Calculated properties

formula, symmetry, method, result, measured
W₂AlSi₃ (tungsten aluminum silicide), P3₁12, r²SCAN+rVV10, E_form -0.28 eV/atom, -
wolframite-type MnMoO₄, P2/c, r²SCANh, calculated E_g^dir 2.34 eV; calculated fundamental gap including spin–orbit effects 2.24 eV; volumetric mass density 5.28 g/cc; decomposition energy ΔE_d (compound minus competing phases) -89 meV/atom, MnMoO4 (C2/m): density = 4.05 g/cm³
spinel CoCr₂O₄, Fd3̄m, r²SCAN+rVV10, largest site-resolved magnetic moment 2.41 Bohr magnetons; volume magnetization μ_0M 0.49 T; energy gain of the FM state over the most stable alternative spin configuration -86 meV per magnetic atom, "saturation moment per atom = 0.01143 μB (normal cubic spinel, single crystal, magnetometry)"
TaRuP (tantalum ruthenium phosphide), Pnma, r²SCAN, total magnetic moment per atom 0.00 μB/atom, -